Simulation summary

When BaTaAs2 [No. 194] is calculated with LDA, the calculated band gap is 0.00 eV.

We ran LDA on Ta2Cr3Ru [No. 166] and found that its density of states within about 0.2 eV of the Fermi level is 1.473 states/eV per atom.

When K2In2IBr5 [No. 1] is calculated with HSE06, the calculated smallest direct gap is 2.538 eV, the shear modulus (Hill average) is 4.71 GPa, the Young's modulus (Hill average) is 12.61 GPa, the Poisson's ratio (Hill average) is 0.337, the longitudinal speed of sound in a polycrystal is 2.321 km/s and the transverse speed of sound in a polycrystal is 1.150 km/s.

When C10H12N2O8S2 [P-1] (at 0.5 GPa) is calculated with r2SCAN+D3(BJ), the calculated band gap is 3.89 eV.

Experiment gives Se (grey selenium) at ambient pressure a band gap of 1.8 eV (300 K). When Se [No. 136] (P = 4 GPa) is calculated with LDA, the calculated band gap is 0.00 eV.

We ran optB88-vdW on Cs3RhCl6 [No. 148] (remark: doubtful: it includes the strain energy of another functional's geometry) and found that its formation energy is -1.87 eV per atom.

We ran r2SCAN on Hf7Ru [No. 139] and found that its density is 13.65 g/cm³, its mean distance to the nearest neighbour is 2.920 Å, its lattice constant a is 4.837 Å, its lattice constant c is 14.04 Å and its mean distance from the Hf site to its first shell of neighbours is 3.085 Å.

We ran r2SCAN+SOC on Sc6CSb [R-3] (remark: doubtful: it includes the strain energy of another functional's geometry) and found that its formation energy is -0.50 eV per atom.

When Ag5Cu3 [No. 123] is calculated with PET-MAD-S 1.6 (machine-learned potential), the volume is 15.2 Å³ per atom.

When MnVCl4I2 [No. 12] is calculated with rVV10, the lowest optical phonon at the zone centre (negative if imaginary) is 41.54 cm⁻¹.

We ran HSE06 on WMoAuAl5 [Pmm2] and found that its bulk modulus is 165 GPa.

We ran MS0 on ordered Ba0.25Ca0.75S [No. 123] (in the unit cell of BaSr3S4) and found that its calculated smallest direct gap is 3.046 eV.

We ran HSE12 on CoTe [I4/m] and found that its calculated band gap is 0.00 eV.

When LaLuO3 (Pnma) is measured, the optical gap is 5.6 eV (at an unstated temperature, on a single crystal). We ran HSE06@PBE on LaLuO3 [No. 156] and found that its calculated band gap is 5.97 eV.

We ran rev-vdW-DF2+SOC on CrSI [Pmmn] and found that its largest spin moment on one atom is 2.883 μB and its largest orbital moment on one atom, in size is 0.009 μB.

When KLaSn2O6 [No. 123] (uniaxial strain ε = +1.2% along [100]) is calculated with vdW-DF-cx (remark: doubtful), the hole mass (harmonic mean over directions) is 1.984 m_e.